Simulation summary

Cl<sub>4</sub>Li<sub>2</sub>Mg (space group #65), in the unit cell of Li<sub>2</sub>MgBr<sub>4</sub> / PBEsol+D3(BJ) / calculated smallest direct gap: 5.111 eV
CdSe<sub>2</sub>Te<sub>4</sub>Zn<sub>5</sub> (space group #156) / r²SCAN / calculated smallest direct gap: 0.763 eV
HfO<sub>7</sub>SnSr<sub>3</sub> (space group #107) / evGW0@r2SCAN / calculated smallest direct gap: 5.555 eV
MgCd3O4 (space group P-4m2) / revTPSS / calculated smallest direct gap: 0.191 eV
CdF<sub>2</sub>, 2D form / HSE06@PBE / calculated smallest direct gap: 5.878 eV
CsAlAsH (space group P3m1), +0.8% biaxial strain in the (0001) plane / HSE06 / calculated smallest direct gap: 2.625 eV / strain-induced change in total energy: 0.892 meV atom⁻¹ / mean biaxial stress (tension positive): 0.714 GPa
PbTaNO2 (space group Imma), on the lattice of BaTaNO2 / mBJ / calculated smallest direct gap: 1.744 eV
YVO4 (space group I41/amd), +2% biaxial strain in the (100) plane / DD-RSH-CAM / calculated smallest direct gap: 6.047 eV; vs experimental value: unstrained YVO4 (I41/amd): optical gap 4.0 eV (approximate absorption edge)
wurtzite AsIn, uniaxial strain ∥ [0001]: +3% / PBE0 / calculated smallest direct gap: 0.904 eV; vs experimental value: AsIn (wurtzite, P63mc): band gap 0.44 eV (nanostructure, 300 K, polarized photocurrent spectroscopy)
LaLu2TaO7 (space group Cmcm), +1.5% biaxial strain in the (001) plane / r2SCAN0 / calculated smallest direct gap: 6.365 eV / median optical transition energy E<sub>med</sub>: 11.63 eV
BiNbO<sub>4</sub> (space group #15), (010) biaxial strain, ε = +1.5% / HSE06 / calculated smallest direct gap: 3.962 eV / strain-induced change in total energy: 5.175 meV atom⁻¹ / mean biaxial stress (tension positive): 4.300 GPa; vs experimental value: unstrained BiNbO4 (P-1): band gap 3.36 eV (powder, diffuse reflectance)
AsBiCa<sub>2</sub>Cd (space group #36) / revM06 / calculated smallest direct gap: 2.174 eV